We ran LDA on Ti3Pt (space group No. 223) (+4.5% shear strain between [001] and [110]) and found that its computed band gap is 0.00 eV. When unstrained Ti3Pt (Pm-3n) is measured, the band gap is 0 eV (a metal, no gap).

We ran PET-OMat-S (machine-learned potential) on Ta3In (space group No. 123) and found that its formation energy is 0.06 eV per atom.

We ran MS0 on In4N3As (space group No. 25) and found that its density of states within about 0.2 eV of the Fermi level is 0.093 states/eV per atom.

We ran HSE06 on L12 triiron aluminide (space group No. 221) and found that its net magnetic moment is 2.08 μB per atom. When Fe3Al (Fm-3m) is measured, the saturation moment per atom is 1.3 μB.

When In4P2AsSb (space group No. 156) is calculated with SOGGA, the formation energy is -0.08 eV per atom.

When NaCuC2 (space group P4/mmm) (+1% biaxial strain in the (110) plane) is calculated with r²SCAN+D4, the volume is 17.1 Å³ per atom.

We ran PET-MAD-S 1.6 (machine-learned potential) on K2Ag2TiS4 (space group No. 21) and found that its lowest optical phonon at the zone centre (negative if imaginary) is 26.10 cm⁻¹.

We ran HSE06 on Ta3RuCN3 (space group No. 6) and found that its density of states within about 0.2 eV of the Fermi level is 0.039 states/eV per atom.

When NaMgSb (space group P4/nmm) is calculated with PBEsol, the volume is 27.0 Å³ per atom. In the lab, NaMgSb (P4/nmm) shows a volume of 27.57 Å³/atom (diffraction).

We ran PET-OMAD-S (machine-learned potential) on Ga3Al2N3P2 (space group R3m) and found that its shear modulus (Hill average) is 60.31 GPa, its Young's modulus (Hill average) is 155.3 GPa, its elastic constant C11 is 193.0 GPa, its elastic constant C12 is 81.52 GPa, its elastic constant C13 is 69.58 GPa and its elastic constant C33 is 278.6 GPa.

We ran optB86b-vdW on ScIn (space group No. 123) and found that its density of states within about 0.4 eV of the Fermi level is 0.888 states/eV per atom.

When Sb3AsO4F4 (space group P1) is calculated with WC, the mean electron effective mass is 0.86 electron masses.